According to r²SCAN, Be2CaGe2 in P4/nmm has a volume per atom of 15.8 Å³ per atom. When Be2CaGe2 (P4/nmm) is measured, the volume is 16.03 Å³/atom (diffraction).
At the SevenNet-l3i5 (machine-learned potential) level, Ni4N (tetranickel nitride) in Pm-3m shows a volume per atom of 10.2 Å³ per atom.
According to PET-OMAD-S (machine-learned potential), Ti2Hf2C3N in R3m (+0.8% uniaxial strain along [1-100]) has a volume per atom of 11.0 Å³ per atom.
At the PBE+U level, quadruple perovskite Cu3Mn4DyO12 shows a volume per atom of 10.2 Å³ per atom.
At the PBEsol level, Nb4Ta2AsP5 in Imm2 (-0.75% biaxial strain in the (001) plane) shows a volume per atom of 15.7 Å³ per atom.
According to r²SCAN, B2 RuTi in Pm-3m (at 6 GPa) has a volume per atom of 14.1 Å³ per atom. As measured, RuTi (Pm-3m) at ambient pressure has a volume of 14.47 Å³/atom (diffraction).
At the PBE level, AlInSc2N4 in Cmmm shows a volume per atom of 11.2 Å³ per atom.
At the PBE level, Cd3SSeTe in P3m1 (remark: doubtful) shows a volume per atom of 30.6 Å³ per atom.
At the PBE+rVV10L level, L10 FeNi in P4/mmm shows a volume per atom of 11.2 Å³ per atom. As measured, it has a volume of 11.49 Å³/atom (diffraction).
According to PET-OMAD-S (machine-learned potential), FeMnVTi in P4mm (at 10 GPa) has a volume per atom of 11.4 Å³ per atom.
According to PBEsol, NbTaO5 in Pmn2_1 has a volume per atom of 13.8 Å³ per atom.
At the PET-OMAD-S (machine-learned potential) level, monoclinic gallia shows a volume per atom of 10.6 Å³ per atom. Experiment gives it a volume of 10.44 Å³/atom (273 K, diffraction).
According to PBEsol, K2TaVO6 in Amm2 has a volume per atom of 12.3 Å³ per atom.
At the PBEsol level, FeLiS2O8 in C2/m (+0.75% biaxial strain in the (100) plane) shows a volume per atom of 11.7 Å³ per atom.
At the PBEsol level, TiHfSrBaO6 in F-43m (-2.25% biaxial strain in the (001) plane) shows a volume per atom of 12.6 Å³ per atom.
According to PET-OMAD-S (machine-learned potential), HgCd5S2Se4 in P3m1 (+0.8% biaxial strain in the (0001) plane) has a volume per atom of 27.3 Å³ per atom.
According to PBE, Sn4SeTe3 in R-3m has a volume per atom of 31.5 Å³ per atom.
According to LDA, Cu2Ni in Immm has a volume per atom of 10.6 Å³ per atom.
At the AM05 level, B6P (boron subphosphide) in R-3m (at 3 GPa) shows a volume per atom of 8.5 Å³ per atom.
According to PET-MAD-S 1.6 (machine-learned potential), AgInTe2 in R3m (+1.6% biaxial strain in the (11-20) plane) has a volume per atom of 34.7 Å³ per atom. Measurements on unstrained AgInTe2 (I-42d) find a volume of 33.02 Å³/atom (diffraction).
According to PBE, W3GeSi5 in Fmm2 (-3% uniaxial strain along [001]) has a volume per atom of 13.7 Å³ per atom.
At the PET-OMat-S (machine-learned potential) level, Al2Au2Th in P4/nmm shows a volume per atom of 20.4 Å³ per atom.
At the rev-vdW-DF2 level, Ge2BiSb3S8 in Cm shows a volume per atom of 23.3 Å³ per atom.
At the SevenNet-l3i5 (machine-learned potential) level, CdSe in Fm-3m shows a volume per atom of 23.8 Å³ per atom. When CdSe (P63mc) is measured, the volume is 28.05 Å³/atom (diffraction).